Simulation summary

Formula; Symmetry; System; Method; Remark; Result; experiment
orthorhombic indium vanadate; -; -; LDA; -; mean atomic volume 13 Å3/atom; volume = 13.53 Å³/atom (diffraction)
AgAcPH; P4/nmm; +1.2% shear strain between [100] and [001]; SevenNet-0 (machine-learned potential); without LO-TO splitting; top zone-centre optical mode 918 cm-1; -
tetragonal AlZn2Ta; P4/mmm, #123; -; PET-OMAD-S (machine-learned potential); -; bulk modulus 139 GPa; -
cubic NiMoTi2; Fm-3m, #225; at the lattice parameters of Ti2MoAl; HSE06; -; net spin moment 0.1 Bohr magnetons per atom; -
tetragonal InNi5P; P4/mmm, #123; -; r2SCAN; -; "phonon contribution to the basal-plane electrical resistivity at room temperature 13.48 μΩ-cm; ρc (phonon-limited, 300 K) 8.705 μΩ-cm; e-ph coupling constant 0.091; electron mean free path (EMFP) at room temperature 24.57 nm"; -
tetragonal RuMo2; I4/mmm, #139; -; HSE06; without LO-TO splitting; top zone-centre optical mode 298 cm-1; -
tetragonal In3NSb2; I-4m2, #119; -; r2SCAN; -; "crystallographic density Dx 6.102 g/cc; nearest-neighbor distance averaged over all atoms 2.550 angstrom; lattice parameter a 4.271 angstrom; c-axis length 17.96 angstrom; average distance from the N site to its 4 nearest neighbors 2.333 angstrom"; -
Ge2SnTe3S; Cm; -; PBEsol; -; bulk modulus 35 GPa; -
AlBP2; Pmn21; -; PBEsol; -; mean atomic volume 16 Å3/atom; -
In3AlP3As; Cm; -; PBEsol; -; calculated lowest direct bandgap 0.716 eV; -
monoclinic LiSe8; C2/m, #12; -; LDA; without LO-TO splitting; top zone-centre optical mode 389 cm-1; -
monoclinic SnHgLi2SeTe3; Cm, #8; [010] axis strained uniaxially by +0.8%; DD-r2SCANH; -; calculated lowest direct bandgap 1.420 eV; -